DFT results

crystal & symmetry & method & result & measured \\
\hline
V3WMn8Al2Si2 & P4/mmm & DFT-r2SCAN & density 6.76 g/cm³; cohesive energy 4.30 eV/atom; states at Fermi level 0.332 per eV per atom & - \\
1T-Li2MnO2 & - & spin-polarised G0W0 from HSE06 (with PBE+U's spin-orbit coupling added) & splitting of the conduction edge between the spins by G0W0 from HSE06 with spin-orbit coupling 0.00 eV; band gap by G0W0 from HSE06 with spin-orbit coupling 5.56 eV; margin from the conduction edge up to the lowest empty d level by G0W0 from HSE06 with spin-orbit coupling 1.29 eV & - \\
WReO5(OH) & Pm & DFT-r2SCAN & volume 12.0 Å³ per atom & - \\
Li2PbF6 & P-31m & an optimally tuned hybrid (PBE-based) & tuned share of exact exchange at short range 39.1 %; spread of the Wannier function that it's tuned on 0.60 Å² & - \\
Sr2CuTaO6 & I4/m & DFT-r2SCAN & density 6.87 g/cm³; energy above competing phases 60 meV/atom; cohesive energy 5.85 eV/atom & - \\
NaPF6 & Cmc21 & DFT-r2SCAN & calculated band gap 8.47 eV & - \\
orthorhombic Fe3B & Pnma & DFT-r2SCAN & density 7.45 g/cm³; energy above competing phases 21 meV/atom; cohesive energy 5.21 eV/atom; states at Fermi level 0.43 per eV per atom & Fe3B (phase not stated): density 7.383 g/cm³ (X-ray) \\
NaNbO3 & P21/c & DFT-PBE & volume 12.4 Å³ per atom & NaNbO3 (Pbcm): volume 11.88 Å³/atom (diffraction) \\